Calculated properties

HSE06 predicts that La3Au3SbP2H3 [R3] has a V/N of 18.8 Å³/atom.

OFR2 gives WNb2Al9 [Fmmm] a V/N of 15.3 Å³/atom.

LDA predicts that Y2Ag2Te [P-6m2] has a V/N of 24.7 Å³/atom.

r2SCAN predicts that Sr2CuAgAl4Si2 [C2] has a V/N of 20.1 Å³/atom.

LDA predicts that ScMoV4 [F-43m] has a V/N of 14.3 Å³/atom.

r²SCAN+rVV10 gives Ta2Nb3Mn [R-3m] a V/N of 17.1 Å³/atom.

MACE-MPA-0 (machine-learned potential) gives TiSnTeSSe2 [P1] a V/N of 32.3 Å³/atom.

r2SCAN gives Ti2Nb3N5 [P-6m2] (remark: doubtful) a V/N of 10.5 Å³/atom.

PET-MAD-S 1.6 (machine-learned potential) gives TaNbPd [P4/nmm] a V/N of 17.0 Å³/atom.

r2SCAN predicts that palladium tetrafluoride (PdF4) [Fdd2] (+0.8% biaxial strain parallel to (001)) has a V/N of 12.6 Å³/atom. In experiments on unstrained PdF4 (Fdd2), the volume is 12.57 Å³/atom (diffraction).

PBEsol gives Cs2Cd2SnTe4 [C2/m] (-3% [100] uniaxial strain) a V/N of 36.2 Å³/atom.

GFN1-xTB (tight binding) predicts that Nb8Au [I4/mmm] has a V/N of 18.1 Å³/atom.

HSE06 predicts that rhombohedral BaBiO3 [R-3] has a V/N of 16.4 Å³/atom. In the lab, BaBiO3 (R-3) shows a volume of 16.52 Å³/atom (diffraction).

HSE06 predicts that Sc3Ir3Rh3AlGa2 [Imm2] has a V/N of 14.8 Å³/atom.

HSE06 gives InB4NP4 [R3m] a V/N of 12.4 Å³/atom.

rVV10 predicts that C5P4 [R3c] (1.5 GPa) has a V/N of 18.7 Å³/atom.

MACE-MPA-0+D3(BJ) (machine-learned potential) predicts that bismuthinite (bismuth sulfide) (-0.75% biaxial strain parallel to (100)) has a V/N of 24.2 Å³/atom. As measured, unstrained Bi2S3 (Pnma) has a volume of 24.91 Å³/atom (diffraction).

LDA predicts that NbMn4Pb [F-43m] (remark: doubtful) has a V/N of 13.0 Å³/atom.

r2SCAN predicts that Ba3Ga2O6 [I4/mmm] has a V/N of 15.4 Å³/atom.

r2SCAN gives V3Nb3Ir2 [R32] a V/N of 15.3 Å³/atom.

optB88-vdW predicts that BaAg2TiF8 [P2/m] has a V/N of 16.1 Å³/atom.

PBEsol predicts that zinc metatitanate (ZnTiO3) [P-1] has a V/N of 14.1 Å³/atom.

HSE06 gives Ba2AuN [R-3m] a V/N of 28.6 Å³/atom.

r2SCAN predicts that Cd3ZnS4 [R3m] has a V/N of 23.9 Å³/atom.

PBEsol gives WRh2Al [P4/mmm] a V/N of 13.8 Å³/atom.

PBEsol gives BaRuP [P4/nmm] a V/N of 26.2 Å³/atom.

LDA gives WRh3 [P63/mmc] a V/N of 13.7 Å³/atom. In the lab, it shows a volume of 14.00 Å³/atom (diffraction).

PBEsol gives CdZn3SiO6 [R3m] a V/N of 11.3 Å³/atom.

LDA gives MgZn3Se3Te [Amm2] a V/N of 24.0 Å³/atom.

HISS gives RuPtGa2 [Fm-3m] a V/N of 13.7 Å³/atom.

r2SCAN gives Cs2CaCl2I2 [I4/mmm] (+3% uniaxial strain along [100]) a V/N of 41.9 Å³/atom.

HSE06 gives Li2VI3F [Immm] a V/N of 26.7 Å³/atom.